Computed values

## Sc₂O₃ [#12]
PET-OMAD-S (machine-learned potential) results
volume per atom: 12 A^3/atom
experiment: Sc2O3 (Ia-3): volume = 11.96 Å³/atom (diffraction)

## ordered Sn₀.₄₅Ge₀.₁₅Si₀.₄ [#5], uniaxial [001] strain of -1%
PET-MAD-S 1.6+D3(BJ) (machine-learned potential) results
volume per atom: 26 A^3/atom

## Nb2CN [P-3m1], +0.75% biaxial strain in the (10-10) plane
PET-OMat-S (machine-learned potential) results
volume per atom: 11 A^3/atom

## Cu₂In₃Sn₂ [#12]
PET-MAD-S 1.6 (machine-learned potential) results
volume per atom: 22 A^3/atom

## Sr3Ca3Zn2 [Pmmm]
PET-OMat-S (machine-learned potential) results
volume per atom: 38 A^3/atom

## LiNbO3 [R3m]
MN15 results
volume per atom: 12 A^3/atom
experiment: LiNbO3 (R3c): volume = 10.62 Å³/atom (293 K, diffraction)

## Cs₂ScBr₅ [#123]
MS0 results
volume per atom: 42 A^3/atom

## C₆HF₅O [#9]
r2SCAN+D3(BJ)-ATM results
volume per atom: 11 A^3/atom
experiment: volume = 12.02 Å³/atom (292 K, diffraction)

## Mg₆Te₅Se [#12]
hybrid DFT (HSE06) results
volume per atom: 25 A^3/atom

## NaZnF₃ [#161]
BLYP+U results
volume per atom: 12 A^3/atom
experiment: NaZnF3 (Pnma): volume = 11.72 Å³/atom (293 K, diffraction)

## Ir₃Cd₇ [#229], ε_biax = -0.5% in the (111) plane
DFT-PBEsol results
volume per atom: 20 A^3/atom

## Mg₃Cd₂ZnTe₆ [#115]
PET-MAD-S 1.6 (machine-learned potential) results
volume per atom: 33 A^3/atom

## ordered FeAl₁.₅Ga₀.₅ [#5]
AM05 results
volume per atom: 13 A^3/atom

## Hf₂Sn₃S₆Se₄ [#156], external pressure of 3 GPa
SCAN+rVV10 results
volume per atom: 22 A^3/atom

## Ti₃CrB₄ [#166]
DFT-PBEsol results
volume per atom: 11 A^3/atom

## Pb₃Zn₃SeTe₅ [#10]
DFT (LDA) results
volume per atom: 27 A^3/atom

## Ti₂MnRh₂CuGa₂ [#115]
AM05 results
volume per atom: 13 A^3/atom

## TaZn₂ [#227]
r2SCAN+rVV10 results
volume per atom: 14 A^3/atom

## 1T-PtSe₂ [#164]
DFT-PBEsol results
volume per atom: 20 A^3/atom
experiment: volume = 20.18 Å³/atom (diffraction)

## Fr₄NaAg₃S₄ [#12], external pressure of 4 GPa
DFT-PBEsol results
volume per atom: 29 A^3/atom

## ordered InSe₀.₅S₀.₅ [#187], ε_biax = +2% in the (0001) plane
SevenNet-l3i5+D3(BJ) (machine-learned potential) results
volume per atom: 29 A^3/atom

## PdSe₂ [#205], external pressure of 4 GPa
WC results
volume per atom: 19 A^3/atom
experiment: PdSe2 (Pbca) at ambient pressure: volume = 21.20 Å³/atom (diffraction)

## Si₂CGe [#26], ε_biax = -1% in the (100) plane
DFT-PBEsol results
volume per atom: 15 A^3/atom

## TcF6 [R-3]
HSE06+D3(BJ) results
volume per atom: 15 A^3/atom